Compound; Space group; Functional; Bulk modulus B0 [GPa]; experiment
BaCa(CO3)2; P21/m; r2SCAN meta-GGA; 63; bulk modulus 57 GPa (barytocalcite, monoclinic, single crystal, 300 K, high-pressure single-crystal and powder XRD)
KN₃O₄; P2₁/c; r2SCAN meta-GGA; 19; -
Pt₃Ru₂; R3̄m; r2SCAN meta-GGA; 289; -
InPdSb; F4̄3m; r2SCAN meta-GGA; 91; -
EuI₃; Cmcm; r²SCAN+rVV10; 19; -
AlNbO₄; Pbcn; r2SCAN meta-GGA; 249; -
Hf3Se5; P31m; r²SCAN+D4; 25; -
Al₂Mg₂Ni₇Pr; R3̄m; r2SCAN meta-GGA; 124; -
Cu₄P₃Sr; P4/mmm; r2SCAN meta-GGA; 105; -
Ir₃Ru₅; Pmm2; r2SCAN meta-GGA; 356; -
As₄Hf₇; C2/m; r2SCAN meta-GGA; 145; -
Ca2TaMoO6; P21/m; r²SCAN+U; 172; -
Ba₂LiO₄Sc; P4/mmm; r2SCAN meta-GGA; 80; -
BaAg6Ga2; P4/mmm; r2SCAN meta-GGA; 67; -
BiFeSb14Te24; Cm; r²SCAN+rVV10; 30; -
Ba₂F₂₀VZr₃; P1; r2SCAN meta-GGA; 43; -